Simulation summary

Formula, Symmetry, Case, Functional, Remark, Result, expt.
monoclinic Cd2Zn3Se2Te3, No. 8, -, Stillinger-Weber (force field), -, volume 28.1 Å³/atom, -
hexagonal Pd6Sn2Te, No. 189, "neutral palladium-on-tin antisite defect (PdSn), 27-atom cell, from the pure elements", r2SCAN+SOC, doubtful, defect formation energy 1.07 eV, -
tetragonal TiNbGe, No. 129, -, r2SCAN+rVV10, -, density of states within about 0.4 eV of the Fermi level 0.642 states/eV per atom, -
rhombohedral LiFeTi2O6, No. 146, "neutral missing oxygen atom (VO) (site 1 of 2), 40-atom cell, from the pure elements", DFT (PBEsol), not the ground state, defect formation energy 3.80 eV, -
2H-WS2, P63/mmc, "Li substituting for W, 1 in 8", rev-vdW-DF2, doubtful, net spin moment of the cell 0.407 μB; largest spin moment on one atom 0.045 μB, -
tetragonal Fe4CoPd2Ni(110) slab, No. 99, 3.7 Å film, r2SCAN meta-GGA, -, net moment 2.00 μB/atom, -
tetragonal K4InBr5, No. 87, -, r2SCAN meta-GGA, -, energy of formation -1.82 eV/atom, -
orthorhombic TiTa6W5, No. 71, -, EAM (force field), -, volume 17.0 Å³/atom, -
Ag8SeTe3, P1, -, r2SCAN meta-GGA, -, lattice constant a 4.669 Å; lattice constant b 7.341 Å; lattice constant c 8.223 Å, -
tetragonal InSn3, No. 139, "cadmium-on-indium substitution (CdIn), 1 in 9", r2SCAN meta-GGA, -, lattice constant a 4.684 Å; lattice constant c 9.867 Å; mean distance from the doped site to its 12 nearest neighbours 3.326 Å; change in volume per atom -0.384 %, -
rhombohedral KCu2BiCl6, No. 148, "neutral missing potassium atom (VK), 40-atom cell", r2SCAN+D4, -, net spin moment of the cell 1 μB; largest spin moment on one atom 0.116 μB, -
tetragonal Ti3Au5, No. 123, -, HSE06 hybrid DFT, doubtful: it includes the strain energy of another functional's geometry, energy of formation -0.43 eV/atom, -
LiZnCl3, -, "neutral missing chlorine atom (VCl) (2-fold site) in a sheet, 40-atom cell", HSE06 hybrid DFT, doubtful, electron affinity 4.68 eV, -
trigonal TaMn3, No. 156, "neutral missing tantalum atom (VTa) (next to 12 Mn and 4 Ta), 36-atom cell", PBEsol+DMFT, not the ground state, largest lasting moment of a d shell in the paramagnet 3.366 μB; largest instantaneous moment of a d shell 3.580 μB, -
CsHIF7, P-1, -, HSE06 hybrid DFT, -, volume 18.1 Å³/atom, "volume 16.32 Å³/atom (120 K, diffraction)"
Sc3Zr, -, "(0001) film, about 8 Å thick, with Y for the outermost Sc", HSE06 hybrid DFT, -, calculated band gap 0.00 eV, -
orthorhombic ZrNiInSe3, No. 63, "neutral missing zirconium atom (VZr), 36-atom cell, from the pure elements", r2SCAN+rVV10, -, defect formation energy 4.69 eV, -
tetragonal Pt2ZnGa2(100) slab, No. 127, 3.5 Å film, HSE06 hybrid DFT, doubtful: it includes the strain energy of another functional's geometry, surface energy 1.50 J/m2, -
Ag2ZnAlTe4, I-4, -, rMS-RPBEl, -, density of states within about 0.4 eV of the Fermi level 0.517 states/eV per atom, -
orthorhombic La2AlSi(010) slab, No. 38, 9.0 Å film, DFT-LDA, -, density of states within about 0.2 eV of the Fermi level 0.994 states/eV per atom, -
tetragonal MgPt12Ga3, No. 123, "neutral platinum-on-gallium antisite defect (PtGa) (site 2 of 2), 32-atom cell", SOGGA, -, density of states within about 0.4 eV of the Fermi level 0.779 states/eV per atom, -
tetragonal CaZn11, No. 141, "magnesium-on-zinc substitution (MgZn) (site 1 of 3), 1 in 22", DFT (PBEsol), -, density of states within about 0.4 eV of the Fermi level 0.203 states/eV per atom, -
Cs2AcBiTe4, P2/m, -, r2SCAN meta-GGA, -, hole mass (harmonic mean over directions) 0.595 m_e; shear modulus (Hill average) 13.80 GPa; Young's modulus (Hill average) 35.06 GPa; Poisson's ratio (Hill average) 0.271; longitudinal speed of sound in a polycrystal 2.779 km/s; transverse speed of sound in a polycrystal 1.558 km/s, -
AuCuSeS3, P21/m, "(001) surface, 7.6 Å film", HSE06 hybrid DFT, -, mean distance to the nearest neighbour 2.201 Å; distance between the film's outermost nuclei 5.622 Å; shortest distance between two atoms 2.058 Å, -
trigonal Ba2YS3(11-20) slab, No. 164, 12.5 Å film, DFT-LDA, -, density of states within about 0.2 eV of the Fermi level 0.403 states/eV per atom, -
tetragonal Ni8Sb(100) slab, No. 139, 11.3 Å film, r2SCAN meta-GGA, -, net moment 0.43 μB/atom, -
BaPdIn, P-62m, "(10-10) surface, 13.4 Å film", DFT (PBEsol), -, surface energy 0.66 J/m2, -
trigonal W2TiSiC4, No. 156, "germanium-on-carbon substitution (GeC) (next to 4 W), 1 in 16", WC, "doubtful: the average over energy may be far from the value at the Fermi level itself, and can even change the other way", density of states within about 0.4 eV of the Fermi level 0.468 states/eV per atom, -
trigonal RbK3Na2As2(11-20) slab, No. 156, 8.0 Å film, r2SCAN meta-GGA, -, surface energy 0.35 J/m2, -
1T-niobium disulfide, No. 164, -, r2SCAN+D3(BJ), -, lattice constant a 3.371 Å; lattice constant c 5.892 Å; density 4.496 g/cm³; mean distance to the nearest neighbour 2.473 Å; mean distance from S to its 3 nearest neighbours 2.473 Å, "NbS2 (P-3m1): a = 3.42, c = 5.938 Å (film, 293 K, synchrotron powder XRD); NbS2 (rhombohedral, R3m): density 4.4 g/cm³ (298 K)"
Hf2MnCo3, R-3m, "Cu substituting for Co, 1 in 12", DFT (PBEsol), -, substitution energy 0.58 eV, -
Li3VOF5, P1, "neutral F vacancy (site 3 of 5), 30-atom cell", MS-B86bl, -, net spin moment of the cell 3.999 μB; largest spin moment on one atom 1.582 μB, -